YAg<sub>4</sub>Ga in F-43m | r2SCAN meta-GGA | mass density: 8.416 g/cm3 | mean NN distance: 2.897 Å | lattice parameter along the a axis: 7.751 Å | average distance from the Ga site to its 16 nearest neighbors: 3.249 Å
ZnSnSbP in Cc | DFT (PBEsol) | formation energy from the elements: -0.1 eV/atom
Ag<sub>4</sub>SnSb in P4/mmm, +1% biaxial strain in the (110) plane | r2SCAN meta-GGA | lowest optical phonon frequency at Γ (imaginary shown as negative): 37.03 cm⁻¹
Na<sub>2</sub>CaO<sub>2</sub> in P-3m1 | HLE16 | effective mass of electrons: 0.54 m0
Cd3Zn2Se2Te3 in R3m | r2SCAN meta-GGA | formation energy from the elements: -0.6 eV/atom
Cs2K2OI2 in I4/mmm | DFT (PBEsol) | static dielectric constant ε<sub>0</sub>: 7
SrAuSb in P-6m2, +1.6% uniaxial strain along [11-20], other dimensions held | r2SCAN+SOC | near-Fermi-level density of states (DOS, window half-width ≈ 0.2 eV): 0.083 states/eV per atom
NbTaCo in Imma, on the lattice of NbTaV | HSE06 hybrid DFT (remark: without LO-TO splitting) | highest phonon wavenumber at q = 0 (without LO–TO splitting): 298 cm⁻¹
K<sub>5</sub>PS in P4/mmm | PBEsol+D3(BJ) | effective mass of electrons: 0.23 m0
CrNi<sub>5</sub> in F-43m | rMS-RPBEl (remark: not the ground state) | net magnetic moment μ: 1.1 μ_B/atom
Ca<sub>3</sub>Se<sub>2</sub>Te in P-3m1 | DFT (PBEsol) | effective mass of electrons: 0.36 m0
hcp iron in P6<sub>3</sub>/mmc, +0.75% shear strain between [0001] and [1-100] | LDA (VWN) | calculated bandgap energy: 0.0 eV [experiment: unstrained Fe (Im-3m): band gap 0 eV (a metal, no gap)]
TiRhGa in P6<sub>3</sub>/mmc | r2SCAN meta-GGA | phonon-limited basal-plane resistivity at 300 K: 28.95 μΩ-cm | phonon-limited resistivity along the c axis at 300 K: 20.83 μΩ-cm | λ: 0.513 | electron mean free path at 300 K: 4.524 nm
chalcopyrite AgFeSe2 in I-42d | HSE06 hybrid DFT (remark: without LO-TO splitting) | highest phonon wavenumber at q = 0 (without LO–TO splitting): 255 cm⁻¹
Al2S2Te in I41md, on the lattice of Ga2S2Te | HSE06 hybrid DFT | calculated bandgap energy: 3.6 eV
LaCoZn in P-6m2, on the lattice of LaIrZn | DFT (PBEsol) | near-Fermi-level density of states (DOS, window half-width ≈ 0.2 eV): 0.891 states/eV per atom | mean Fermi velocity ⟨v<sub>F</sub>⟩: 2.750 10⁵ m/s | maximum local spin moment: 0.000 Bohr magnetons
ordered InP<sub>0.4</sub>As<sub>0.6</sub> in I-4m2, on the lattice of In5P2Sb3 | DFT (PBEsol) (remark: without LO-TO splitting) | highest phonon wavenumber at q = 0 (without LO–TO splitting): 267 cm⁻¹
ordered AlP<sub>0.4</sub>As<sub>0.6</sub> in C2 | evGW@r2SCAN | calculated bandgap energy: 2.4 eV
Mg<sub>2</sub>PbSiSb<sub>4</sub> in I-4 | r2SCAN meta-GGA | lowest optical phonon frequency at Γ (imaginary shown as negative): 42.65 cm⁻¹
Y<sub>6</sub>WO<sub>12</sub> in R-3 | HSE06 hybrid DFT | lattice parameter along the a axis: 9.743 Å | lattice constant c: 9.310 Å | mass density: 5.918 g/cm3 | mean NN distance: 2.087 Å | shortest W–neighbor distance in the first coordination shell: 1.927 Å | distance from tungsten to the furthest atom in its first coordination sphere: 1.927 Å [experiment: a = 9.755, c = 9.313 Å (powder X-ray diffraction); Y6WO12 (Fm-3m): density 6000 kg/m³, or 6 g/cm³]
B2 MgLa in Pm-3m | HSE03 | calculated bandgap energy: 0.0 eV [experiment: band gap 0 eV (a metal, no gap)]
Na<sub>2</sub>AgAsO<sub>4</sub> in I-4 | rev-vdW-DF2 | volume: 14 Å^3/atom
InGa<sub>3</sub>Te<sub>2</sub>Se<sub>2</sub> in R3m, +0.5% biaxial strain in the (0001) plane | PET-OMat-S+D3(BJ) (machine-learned potential) (remark: without LO-TO splitting) | highest phonon wavenumber at q = 0 (without LO–TO splitting): 278 cm⁻¹
ScLuO<sub>3</sub> in P-6m2 | r2SCAN meta-GGA | calculated smallest direct gap: 2.457 eV
GaAl<sub>2</sub>B<sub>2</sub>N<sub>5</sub> in Imm2, at 4 GPa | r2SCAN meta-GGA | lowest optical phonon frequency at Γ (imaginary shown as negative): 185.5 cm⁻¹ | direction-averaged lattice contribution to the thermal conductivity at 300 K: 55.30 W m-1 K-1 | average lattice thermal conductivity of the isotopically pure crystal at 300 K: 57.75 W m-1 K-1
wurtzite GaP in P63mc, +2.4% biaxial strain in the (10-10) plane | GLLB-SC | calculated bandgap energy: 1.9 eV [experiment: GaP (P63mc): band gap 2.19 eV (nanostructure, film, 10 K, photoluminescence excitation)]
TiVB4 in P6/mmm | HSE06 hybrid DFT | calculated bandgap energy: 0.0 eV
CaTiIr in P4/nmm | rSCAN | near-Fermi-level density of states (DOS, window half-width ≈ 0.2 eV): 1.171 states/eV per atom
chalcopyrite CuBSe<sub>2</sub>, +1% biaxial strain in the (001) plane | r2SCAN meta-GGA | ε<sub>⊥</sub> (normal to the (001) plane): -1.078 %
HfNb<sub>2</sub>Mo<sub>3</sub> in P4/mmm | PET-OMAD-S (machine-learned potential) | volume: 17 Å^3/atom
ordered Cd<sub>0.2</sub>Zn<sub>0.8</sub>O in I4/mmm, on the lattice of MgZn4O5 | HSE06 hybrid DFT | calculated bandgap energy: 1.7 eV
Cs<sub>6</sub>OSe<sub>2</sub> in P-3m1 | DFT (PBEsol) (remark: doubtful) | harmonic mean of the directional hole effective masses: 1.238 m0